Calculated properties

compound & symmetry & case & method & remark & result & expt. \\
\hline
CuSn4 & Ccce & +3% biaxial strain in the (010) plane & GGA-PBEsol & doubtful: the k-mesh, or the interpolation on it, may be too coarse & mean atomic volume 24 Å^3/atom & - \\
NaCO2 & P21/c & -0.5% uniaxial strain along [010] & GGA-PBEsol & - & lowest optical phonon frequency at Γ (imaginary shown as negative) 55.57 cm⁻¹; one-third of the trace of the high-frequency dielectric tensor 2.360; n∞ (orientational average) 1.536 & unstrained NaCO2 (P21/c): refractive index 1.415 (at 589 nm, least principal value) \\
SnCs2Br3I3 & Fmm2 & - & MS2 & doubtful: it includes the strain energy of another functional's geometry & formation energy from the elements -1.3 eV/atom & - \\
GeSi2N4 & Cc & -0.5% biaxial strain in the (010) plane & PET-OMAD-S (machine-learned potential) & - & mean atomic volume 10 Å^3/atom & - \\
CrAuS2 & R-3m & - & GGA-PBEsol & - & mean atomic volume 18 Å^3/atom & CrAuS2 (R3m): volume 18.78 Å³/atom (diffraction) \\
NbTaK2O6 & P4/mmm & +2.4% uniaxial strain along [001] & GGA-PBE & - & a-axis lattice constant 4.011 angstrom; cell length c 8.245 angstrom; calculated density 5.610 g/cm³; ⟨dNN⟩ 2.182 angstrom; min. Nb–1NN distance 2.005 angstrom; first-shell Nb bond distance (max.) 2.063 angstrom & - \\
ZnCdS2 & Pm & +0.75% biaxial strain in the (001) plane & GGA-PBEsol & - & effective mass of electrons 0.14 m_0 & - \\
WSe2 & - & two-dimensional (2D) nanosheet, -0.5% biaxial strain in its plane & r²SCAN & - & ⟨dNN⟩ 2.531 angstrom; out-of-plane distance between the outermost atoms 3.334 angstrom; min. Se–1NN distance 2.531 angstrom; first-shell Se bond distance (max.) 2.531 angstrom & - \\
Ru2Ta3 & P4/mmm & -1% biaxial strain in the (100) plane & GGA-PBEsol & - & calculated VBM–CBM gap 0.0 eV & - \\
GaCr3B4 & Pmmm & +3.6% biaxial strain in the (001) plane, other dimensions held & SevenNet-l3i5 (machine-learned potential) & - & ΔE vs. the undeformed cell 33.27 meV atom⁻¹; mean in-plane stress (negative in compression) 15.34 GPa & - \\
Sn2Pd3Ni3 & Pmm2 & - & GGA-PBE & - & calculated VBM–CBM gap 0.0 eV & - \\
TaZrBa2O6 & P4/mmm & +1% uniaxial strain along [100] & GGA-PBE & - & electronic density of states near the Fermi level (within about 0.2 eV) 0.201 states/eV per atom; ΔE vs. the undeformed cell 1.091 meV atom⁻¹; uniaxial stress (+ tensile, − compressive) 2.525 GPa & - \\